Q: What does HSE06 give for LaLu₂O₃N [Pnma, No. 62]?
A: The theoretical bandgap is 2.6 eV.

Task: estimate the HSE06 result for Ca₁₈HfOsMo₄O₃₆ [P3̄, No. 147].
Answer: theoretical bandgap 1.0 eV

Q: What does r²SCAN+U give for Ni₈CrGe₈Te₇O₄₈ [P312, No. 149]?
A: The theoretical bandgap is 1.4 eV.

Task: estimate the HSE06 result for phenakite-type LiGaGeO₄.
Answer: theoretical bandgap 5.2 eV

Q: What does r²SCANh give for GeAs [C2/c, No. 15]?
A: The theoretical bandgap is 2.0 eV.
In experiments on GeAs (monoclinic layered, C2/m), the band gap is 0.8 eV (single crystal, 77 K, scanning tunnelling spectroscopy).

Q: What does HSE06 give for Mg9W4Mo4(OH)2N16 [P-3m1]?
A: The theoretical bandgap is 0.9 eV.

Task: estimate the HSE06 result for Ba4Al6O12(O2) [R3m].
Answer: theoretical bandgap 4.6 eV

Task: estimate the PBEsol result for TaW₂Ge [P4/nmm, No. 129].
Answer: theoretical bandgap 0.0 eV

Task: estimate the HSE06 result for B-type Gd₂O₃.
Answer: theoretical bandgap 5.3 eV
When Gd2O3 (C2/m) is measured, the optical gap is 5.1 eV (roughly, at an unstated temperature, by electron energy-loss spectroscopy, on a thinned polycrystal).

Task: estimate the r²SCANh result for Cu₁₆Zn₇SnGe₈S₃₂ [P4̄, No. 81].
Answer: theoretical bandgap 1.3 eV

Task: estimate the HSE06+D3 result for CdAlSbS [R3m, No. 160].
Answer: theoretical bandgap 1.1 eV

Task: estimate the r2SCAN result for SrCe(AsO₄)₂ [I4̄m2, No. 119].
Answer: theoretical bandgap 1.7 eV

Task: estimate the r2SCAN result for HfTi₂C₂As [P6₃/mmc, No. 194].
Answer: theoretical bandgap 0.0 eV

Q: What does r²SCANh give for Li₅TaMo₅Se₈ [P1, No. 1]?
A: The theoretical bandgap is 1.8 eV.

Q: What does r²SCAN+rVV10 give for La₅Os₂Si₂Sb₂O₃Br [P4/nmm, No. 129]?
A: The theoretical bandgap is 0.0 eV.

Q: What does HSE06 give for HoOI [P4/nmm, No. 129] (remark: 4f levels left out)?
A: The theoretical bandgap is 4.4 eV.

Q: What does r²SCAN+rVV10 give for NiPS3 [C2/m]?
A: The theoretical bandgap is 1.6 eV.
As measured, it has a band gap of 1.6 eV.

Q: What does r²SCAN+rVV10 give for NaTiS₄ [P2₁/c, No. 14]?
A: The theoretical bandgap is 1.2 eV.

Task: estimate the evGW0 result for In₃GaN₄ [I4̄2m, No. 121].
Answer: theoretical bandgap 0.7 eV

Task: estimate the HSE06 result for InVO₄-V.
Answer: theoretical bandgap 3.0 eV

Task: estimate the HSE06 result for Hf₂Os₄AlSb [P4/mmm, No. 123].
Answer: theoretical bandgap 1.0 eV

Task: estimate the HSE06 result for SrAs [P6̄2m, No. 189].
Answer: theoretical bandgap 0.7 eV

Task: estimate the HSE06 result for Ca2TiO4 [P21/c].
Answer: theoretical bandgap 6.0 eV

Task: estimate the HSE06 result for Au₃SbS₃ [R3c, No. 161].
Answer: theoretical bandgap 2.0 eV

Q: What does r2SCAN give for Mg2Al2Ge2O9 [P-3c1]?
A: The theoretical bandgap is 4.6 eV.

Task: estimate the HSE06 result for Ba₁₅V₃₂O₇₇(AsO₃)₂(SeO₃)₁₅ [Pm, No. 6].
Answer: theoretical bandgap 1.7 eV

Q: What does r²SCAN0 give for Ba26ScO26N [I4mm]?
A: The theoretical bandgap is 3.2 eV.

Task: estimate the r²SCAN+U+rVV10 result for Cr₄Si₂O₉F₂ [P321, No. 150].
Answer: theoretical bandgap 3.1 eV

Task: estimate the r²SCAN+rVV10 result for HgSn₁₀As₃₀ [R3̄m, No. 166].
Answer: theoretical bandgap 0.0 eV

Task: estimate the HSE06 result for WO₃ [P6₃cm, No. 185].
Answer: theoretical bandgap 3.5 eV
As measured, WO3 (γ, monoclinic I) has a band gap of 2.6 eV (298 K).

Q: What does HSE06 give for VO₂(IO₃) [Cc, No. 9]?
A: The theoretical bandgap is 3.4 eV.

Task: estimate the r2SCAN result for Cs4Rb8Cu12SbO4(AsO4)7 [R3m].
Answer: theoretical bandgap 2.0 eV